According to DFT-HSE06, BaAlBO4 in F-43m has a theoretical least direct gap of 5.53 eV, a density of 4.04 g/cm³ and an energy above competing phases of 52 meV/atom.
At the DFT-HSE06 level, Au2BrCl in No. 109 shows a theoretical least direct gap of 2.45 eV.
According to DFT-HSE06, Zn2In2S5 in R3m has a theoretical least direct gap of 0.86 eV. In experiments on it, the band gap is 2.5 eV (IIIa, 300 K, direct, E perpendicular to c, reflection).
At the DFT-HSE06 level, RbNaCu4P2 in No. 160 shows a theoretical least direct gap of 2.00 eV, a density of 3.52 g/cm³ and an energy above competing phases of 38 meV/atom.
According to DFT-HSE06, NaLiLu2O4 in No. 15 has a theoretical least direct gap of 5.72 eV, a density of 7.39 g/cm³ and an energy above competing phases of 28 meV/atom.
At the DFT-HSE06 level, AgGaSiTe4 in I-4 shows a theoretical least direct gap of 0.93 eV.
At the HSE06+D3 level, ZnSbO2Cl in No. 11 shows a theoretical least direct gap of 4.20 eV, a density of 5.36 g/cm³ and an energy above competing phases of 7 meV/atom.
At the r2SCAN+U level, tridymite-type AlPO4 in No. 186 shows a theoretical least direct gap of 6.05 eV.
According to DFT-HSE06, Ba2MgBiSb in No. 26 has a theoretical least direct gap of 1.05 eV and a density of 4.80 g/cm³.
According to DFT-HSE06, BiCdO2I in Cmcm has a theoretical least direct gap of 2.71 eV, a density of 7.46 g/cm³ and an energy above competing phases of 55 meV/atom. Experimentally, BiCdO2I (alloy, I4/mmm) has a band gap of 2.52 eV (nanostructure, optical absorption edge).
At the DFT-HSE06 level, BaCdAsF in P4/nmm shows a theoretical least direct gap of 1.65 eV.
At the DFT-HSE06 level, CsNa5As2 in No. 156 shows a theoretical least direct gap of 0.38 eV.
At the r2SCANh level, MgZnP4 in No. 7 shows a theoretical least direct gap of 2.46 eV and a density of 2.78 g/cm³.
According to DFT-HSE06, Th3Sn2Se8 in No. 166 has a theoretical least direct gap of 2.65 eV.
At the DFT-HSE06 level, Cs2SrCaBr6 in No. 12 shows a theoretical least direct gap of 5.77 eV.
According to DFT-HSE06, Cs2PtAs2 in Cmcm has a theoretical least direct gap of 1.97 eV.